Within HSE06, PbZrO4 in Cmmm is found to have a computed band gap of 2.49 eV.
Within DD-RSH-CAM with spin-orbit coupling, AgBiCl4 in C2/c is found to have a computed band gap of 4.77 eV.
roquesite (copper indium disulfide) was studied in QSGW, where its computed band gap equals 1.43 eV. In the lab, it shows a band gap of 1.53 eV (chalcopyrite, single crystal, 300 K, spectroscopic ellipsometry).
monoclinic OsSbTe in P21/c was studied in HSE06, where its computed band gap equals 1.66 eV.
Within G0W0 with spin-orbit coupling, beta-trimagnesium diarsenide is found to have a computed band gap of 1.94 eV. Measurements on Mg3As2 (cubic, Ia-3) find a band gap of 2.6 eV.
Within HSE06, rhombohedral HgInAsSe in R3m is found to have a computed band gap of 0.17 eV.
tetragonal MgPt in P4/mmm was studied in r²SCAN, where its computed band gap equals 0.00 eV.
Within r2SCAN+rVV10, tetragonal TaGa in P4/mmm is found to have a computed band gap of 0.00 eV.
Within G0W0 with spin-orbit coupling, triclinic BaGa2SiS6 in P1 is found to have a computed band gap of 4.33 eV. In experiments on BaGa2SiS6 (trigonal, R3), the band gap is 3.75 eV.
Within HSE06, Cs2ZrCl6 in Fm-3m is found to have a computed band gap of 4.95 eV. When Cs2ZrCl6 (Fm-3m) is measured, the optical gap is 4.77 eV (nanostructure, UV-visible absorption onset).
Within HSE06, TmBiO3 in R3c (remark: 4f levels left out) is found to have a computed band gap of 4.44 eV.
monoclinic YBi15O24 in Pm was studied in G0W0 with spin-orbit coupling, where its computed band gap equals 2.70 eV.
tetragonal TlCu11Nb4Te16 in I-42m was studied in DD-r2SCANH with spin-orbit coupling, where its computed band gap equals 1.18 eV.
tetragonal FeCo2 in I4/mmm was studied in OFR2, where its computed band gap equals 0.00 eV.
Within G0W0 with spin-orbit coupling, rhombohedral As2Te2Se in R-3m is found to have a computed band gap of 0.53 eV. In the lab, As2Te2Se (amorphous) shows an optical gap of 0.83 eV (298 K, photon energy where absorption coefficient is about 8 cm-1, optical transmission).
Within HSE06, monoclinic PdV2O6 in C2/c is found to have a computed band gap of 2.01 eV.